Computed values

PBEsol gives VNbTa₂Ti₂C₆ in Amm2, #38 (uniaxial strain ε = -4.5% along [001]) a volume of 10.0 Å³ per atom.
PBEsol predicts that antiperovskite CdNi₃N has a volume of 11.0 Å³ per atom. In the lab, it shows a volume of 11.40 Å³/atom (diffraction).
PBE+D3(BJ) gives ordered WS₀.₅Se₁.₅ in P3m1, #156 (biaxial ε_∥ = +1.5%, (0001) plane) a volume of 19.7 Å³ per atom.
r2SCAN predicts that CuRh in P6̄m2, #187 has a volume of 13.0 Å³ per atom.